Computed values

At the DFT (LDA) level, TlAsS2 (space group No. 160) shows a V/N of 21.6 A^3/atom. In experiments on TlAsS2 (P21/c), the volume is 25.76 Å³/atom (diffraction).